Calculated properties

HfPb₃O₈ (#113) by DFT-HSE06 => theoretical bandgap energy 1.4 eV
Ag2BeSiS4 (I-4), (112) surface by DFT-r2SCAN => γ_surf 0.6 J m-2
HfPbS₃ (#62), (1 0 1) surface, slab: large by the study of adsorption in HSE06 (starting from r2SCAN+rVV10's structures) => adsorption energy E_ads of CO calculated with the HSE06 hybrid functional -0.45 eV
SnHgAg₂Te₃S (#8) by DFT-HSE06 => theoretical bandgap energy 0.5 eV
HfSe₃ (hafnium triselenide) (#60) by rev-vdW-DF2 => interlayer sliding barrier 0.19 meV Å⁻², interlayer sliding barrier (at the harder gap if there are two) 0.19 meV Å⁻²
Zr₂PbBaS₆ (#11) by r2SCAN+rVV10 (remark: with spin-orbit coupling) => energy relative to competing phases 32 meV atom⁻¹
InLi₃N₂ (#206) by DFT-r2SCAN => mean atomic volume 11 Å^3/atom
ordered Ba₀.₈Sr₀.₂O₂ (#87) by DFT-r2SCAN => mean atomic volume 16 Å^3/atom
WTa₂N₃ (#189) by DFT-r2SCAN => theoretical bandgap energy 0.0 eV
In₂CuPt₂Hf₃Sb (#119), (1 0 2) surface by DFT-r2SCAN (remark: may be polar) => γ_surf 1.7 J m-2
Tl₂SiO₅ (#58) by DFT-r2SCAN => elastic shear modulus 26 GPa, E-modulus 71 GPa
VGaNa₂K₂N₄ (#14) by DFT-r2SCAN => magnetic moment per atom 0.0 μB per atom
brannerite-type Ti₂CeO₆ by DFT-r2SCAN => bulk modulus B 156 GPa
TaS₃ (tantalum trisulphide) (#12) by r2SCAN+rVV10 => theoretical density 6.02 g/cm^3, energy relative to competing phases 18 meV atom⁻¹, cohesive energy Ec 5.34 eV per atom, density of states at the Fermi energy 0.07 per eV per atom [experimental value: TaS3 (monoclinic, P21/m): density 6.2 g/cm³ (X-ray diffraction)]
AgCuMgSiTe4 (Pc) by r2SCAN+rVV10 => m*e along the lightest axis 0.38 m_0, effective electron mass mn* in the direction of largest mass 0.89 m_0, interband spacing to the next-higher band at the electron band edge 0.31 eV, smallest vertical gap to the next band up among states near the conduction band edge 0.05 eV, splitting between the spin-up and spin-down conduction band minima 0.00 eV, hole effective mass in the lightest direction 0.45 m_0
ordered HfTa₀.₅Nb₀.₅C₂ (#119) by DFT-r2SCAN => theoretical density 11.98 g/cm^3, energy relative to competing phases 10 meV atom⁻¹, cohesive energy Ec 8.09 eV per atom, density of states at the Fermi energy 0.26 per eV per atom
GeNb₃N₄ (#166) by DFT-r2SCAN => theoretical density 7.35 g/cm^3, cohesive energy Ec 6.12 eV per atom, density of states at the Fermi energy 0.375 per eV per atom
CdMgCa₂As₂Te (#160), point defect V_Te×, Te-rich by r2SCAN+rVV10 => defect formation energy 4.5 eV
SnZnLi₂Se₂S₂ (#7) by DFT-r2SCAN => elastic shear modulus 18 GPa, E-modulus 47 GPa
RbPaSb2 (R-3m) by DFT-HSE06 => theoretical bandgap energy 1.4 eV
ThLaB₄C₂ (#55), (0 1 2) surface by DFT-r2SCAN => work function φ 3.0 eV
NiAs-type PtSb (P63/mmc), (21-30) surface by DFT-r2SCAN => γ_surf 0.7 J m-2
CaIrO₃ (calcium iridate) (#14) by DFT-r2SCAN => mean atomic volume 11 Å^3/atom [experimental value: CaIrO3 (Cmcm): volume 11.34 Å³/atom (diffraction)]
PbHg₃Hf₄N₂ (#164) by DFT-r2SCAN => mean atomic volume 18 Å^3/atom
sulvanite-type copper vanadium selenide by DFT-HSE06 => theoretical smallest valence-to-conduction band separation at the same k-point 2.01 eV, theoretical band-gap energy (incl. SOC) 1.69 eV
Sc3S4 (R-3m) by r2SCAN+rVV10 => heat of formation -2.1 eV per atom
Hf₂CSb₂ (#164) by DFT-r2SCAN => magnetic moment per atom 0.0 μB per atom
Li₂NH₃Te (#12) by G0W0 from r2SCAN => theoretical G₀W₀ gap 4.15 eV
NbSbO5 (P-1), neutral O vacancy, O-rich by DFT-r2SCAN => defect formation energy 2.9 eV
AlCuGeSiP₄ (#82) by DFT-r2SCAN => theoretical density 3.45 g/cm^3, energy relative to competing phases 2 meV atom⁻¹, cohesive energy Ec 4.05 eV per atom
TaKN₂ (#122) by DFT-r2SCAN => magnetic moment per atom 0.0 μB per atom
Zn₂₁Pd₅ (#42) by DFT-r2SCAN => theoretical density 8.60 g/cm^3, energy relative to competing phases -6 meV atom⁻¹, cohesive energy Ec 2.29 eV per atom, density of states at the Fermi energy 0.16 per eV per atom